Computed values

LDA run on Pb3MgSr2 [Cm, #8] finished: cell volume per atom = 30.5 Å^3/atom
HSE run on CoNi5Si6 [Pmm2] finished: cell volume per atom = 11.2 Å^3/atom
MACE-MPA-0 (machine-learned potential) run on AlMoN2 [Pmma] finished: cell volume per atom = 9.6 Å^3/atom
GGA-PBEsol run on BiInAu2 [P4/mmm, #123], uniaxially strained by -2.25% along [100] finished: cell volume per atom = 23.8 Å^3/atom
MACE-MPA-0 (machine-learned potential) run on In4NP2Sb [P3m1], P3m1 order with 30% unlike pairs finished: cell volume per atom = 25.8 Å^3/atom
r²SCAN run on Cu8Mg [I4/mmm, #139] finished: cell volume per atom = 12.1 Å^3/atom
PET-OMat-S (machine-learned potential) run on Ru3CoCu6Al2 [Cm] finished: cell volume per atom = 12.7 Å^3/atom
HSE run on MgAsP [Pna21, #33] finished: cell volume per atom = 25.0 Å^3/atom
PET-OMat-S+D3(BJ) (machine-learned potential) run on gallium oxide [Pnma, #62], uniaxially strained by +2.25% along [100] finished: cell volume per atom = 12.0 Å^3/atom; vs observed: unstrained Ga2O3 (C2/m): volume = 10.44 Å³/atom (273 K, diffraction)
r²SCAN run on Al2In4P5As [P3m1, #156], under biaxial strain of -1.6% in the (0001) plane finished: cell volume per atom = 23.7 Å^3/atom
GGA-PBEsol run on ordered TlGaSe0.25S0.25Te1.5 [Pm, #6] finished: cell volume per atom = 27.1 Å^3/atom
GGA-PBEsol run on FeCuBa2O3S [P4/nmm, #129] finished: cell volume per atom = 15.9 Å^3/atom
PET-OMat-S (machine-learned potential) run on RuPtCuAl3 [Pmm2] finished: cell volume per atom = 16.6 Å^3/atom
PET-OMat-S (machine-learned potential) run on In5PtHf [P4/mmm, #123] finished: cell volume per atom = 22.7 Å^3/atom
PET-OMat-S (machine-learned potential) run on D03-ordered triiron aluminide, uniaxially strained by -2.4% along [111] finished: cell volume per atom = 11.5 Å^3/atom
PET-OMAD-S (machine-learned potential) run on V3Co7 [C2/m], -1% biaxial strain in the (100) plane finished: cell volume per atom = 10.5 Å^3/atom
GGA-PBEsol run on Cu3AgMo2Al2 [P4mm, #99] finished: cell volume per atom = 13.8 Å^3/atom
rigid-ion Morse (force field) run on zinc silicate-II, at 2.5 gigapascals finished: cell volume per atom = 11.1 Å^3/atom; vs observed: Zn2SiO4 (R-3) at ambient pressure: volume = 12.46 Å³/atom (diffraction)
rVV10 run on C3H6N8 [P-1] finished: cell volume per atom = 8.5 Å^3/atom; vs observed: volume = 8.57 Å³/atom (150 K, diffraction)
LDA run on SbSO [I4/mmm, #139], at 6 gigapascals finished: cell volume per atom = 15.9 Å^3/atom
MACE-MPA-0 (machine-learned potential) run on CoTa4 [I4/m, #87] finished: cell volume per atom = 16.6 Å^3/atom
GGA-PBEsol run on Ga3B5N6Sb2 [Pm, #6], at 5 gigapascals finished: cell volume per atom = 11.6 Å^3/atom
PET-OMat-S (machine-learned potential) run on titanium nitride [P63/mmc, #194], at 1.5 gigapascals finished: cell volume per atom = 9.9 Å^3/atom; vs observed: TiN (Fm-3m) at ambient pressure: volume = 9.49 Å³/atom (diffraction)
HSE run on MnTi2F9 [P-3m1, #164] finished: cell volume per atom = 15.5 Å^3/atom
r2SCAN+D3(BJ) run on hafnium disulfide [P-6m2, #187] finished: cell volume per atom = 22.7 Å^3/atom
r²SCAN run on MgLa2FeO6 [C2/m], at 2 GPa finished: cell volume per atom = 11.4 Å^3/atom
r2SCAN+SOC run on Ni3PtBa2 [R-3m, #166] finished: cell volume per atom = 18.7 Å^3/atom
BEEF-vdW run on ordered In0.5Ga0.5As [P3m1, #156] finished: cell volume per atom = 27.2 Å^3/atom
PET-OMAD-S (machine-learned potential) run on CdPbSe2 [P63mc, #186], uniaxially strained by -4.5% along [11-20] finished: cell volume per atom = 29.0 Å^3/atom
r²SCAN run on W6Si3C2N [P2, #3] finished: cell volume per atom = 13.0 Å^3/atom
GGA-PBEsol run on antimony [Cmmm, #65] finished: cell volume per atom = 28.7 Å^3/atom; vs observed: Sb (R-3m): volume = 30.20 Å³/atom (diffraction)
SevenNet-0 (machine-learned potential) run on Ni9Pt2Co [P4/mmm, #123], uniaxially strained by +0.8% along [100] finished: cell volume per atom = 11.7 Å^3/atom